First-principles data

1. MgBe₂Nb₂S₆ (Pc): DFT (r2SCAN) mass per unit volume 3.77 g/cc, energy relative to competing phases 24 meV per atom, cohesion energy 4.97 eV/atom
2. BeFe₂O₄ (Fd-3m): DFT (r2SCAN) mass per unit volume 4.73 g/cc, energy relative to competing phases 190 meV per atom, cohesion energy 5.37 eV/atom
3. AgBeAlTe₃ (Cc): hybrid DFT (HSE06) calculated band gap 2.55 eV
4. P₄O₈ (C2/c): PBE+D3 calculated band gap 4.33 eV
5. Fe₂BrF₅ (Imm2): r2SCAN+rVV10 net magnetic moment μ 0.00 μB/atom
6. Pb₃Bi₂O₆ (Cmm2): the learned potential PET-MAD, at its own relaxed structure and not DFT's volume from machine-learning force field relaxation without DFT refinement 21.86 Å³/atom, formation energy ΔEf predicted by a machine-learned interatomic potential (MLIP) for its own relaxed structure -1.146 eV/atom, energy above the convex hull after relaxation with a machine-learned potential alone 124 meV per atom
7. Li3SbTe3 (P31m): r2SCAN+rVV10 calculated band gap 1.35 eV
8. La₂GeI₂ (P-3m1): rev-vdW-DF2 atomic volume 37.3 Å³/atom; vs experiment: volume 37.29 Å³/atom (diffraction)
9. KNiCrF₆ (F-43m), element: Ni: r2SCAN+U+V mean r2SCAN linear-response U 7.24 eV, average intersite interaction V with the ligands from r2SCAN linear-response theory 1.32 eV
10. Zr₅SiSb₃ (P6₃/mcm): DFT (r2SCAN) formation energy -0.90 eV/atom
11. FeVO3 (C2/m): DFT (r2SCAN) formation energy -2.15 eV/atom
12. Ba₂CoTcO₆ (Fm-3m): r2SCAN+U net magnetic moment μ 0.20 μB/atom
13. Na₆TaNbSe₈ (Pm): hybrid DFT (HSE06) atomic volume 32.6 Å³/atom
14. TaVO₄ (C2/m): DFT (r2SCAN) mass per unit volume 7.41 g/cc, cohesion energy 6.90 eV/atom
15. LuB3O6 (P63): DFT (PBE) mass per unit volume 5.55 g/cc, cohesion energy 6.63 eV/atom
16. EuIBr (Pnma): r2SCAN+rVV10 net magnetic moment μ 2.33 μB/atom
17. RbLa(O2)2 (I4/mcm), no spin: hybrid DFT (HSE06) atomic volume 18.9 Å³/atom
18. MoS₂ (R-3m): r2SCAN+rVV10 mass per unit volume 4.67 g/cc, energy relative to competing phases 15 meV per atom, cohesion energy 5.03 eV/atom; vs experiment: MoS2 (C7 type, P63/mmc): density 5 g/cm³ (single crystal, X-ray density); MoS2 (P63/mmc): cohesive energy 5.13 eV per atom (heats of formation)
19. NaCaAs (F-43m): r2SCAN+rVV10 mass per unit volume 2.80 g/cc, energy relative to competing phases -31 meV per atom, cohesion energy 3.18 eV/atom
20. MgTi₂H₆ (P-3m1): DFT (PBE) mass per unit volume 3.08 g/cc, energy relative to competing phases 15 meV per atom, cohesion energy 3.23 eV/atom, total DOS at the Fermi energy 0.25 per eV per atom
21. CrAsO₄ (Cmcm): r2SCAN+U mass per unit volume 4.75 g/cc
22. NbCoGe (P4/nmm): DFT (r2SCAN) shear modulus μ 99 GPa, elastic modulus 256 GPa
23. ScAuSn (P6₃mc): DFT (r2SCAN) formation energy -0.76 eV/atom
24. CdCN₂ (R-3m): r2SCAN+rVV10 calculated band gap 2.75 eV
25. Ho₃W₂B₁₀ (P6/mmm): DFT (PBE) bulk elastic modulus 224 GPa
26. alpha-quartz SiO₂ (P3₂21): r2SCAN+rVV10 atomic volume 12.3 Å³/atom; vs experiment: volume 12.62 Å³/atom (diffraction)
27. KCrMo₂O₈ (P-3m1): DFT (r2SCAN) mass per unit volume 3.52 g/cc, energy relative to competing phases -22 meV per atom, cohesion energy 5.45 eV/atom
28. Cs₃P₇ (P4₁): r2SCAN, at 300 K with vibrations phonon-corrected volume V at room temperature from the r2SCAN meta-GGA 36.44 Å³/atom
29. GdReO₄Br₂ (I-4m2): r2SCAN+rVV10 mass per unit volume 5.21 g/cc, cohesion energy 5.47 eV/atom
30. Fe4Br3F5 (P1): r2SCAN+rVV10 net magnetic moment μ 0.00 μB/atom
31. scheelite ThGeO₄: hybrid DFT (HSE06) net magnetic moment μ 0.00 μB/atom
32. Ac2CrMoO6 (P21/c): r2SCAN+U mass per unit volume 8.80 g/cc, energy relative to competing phases 10 meV per atom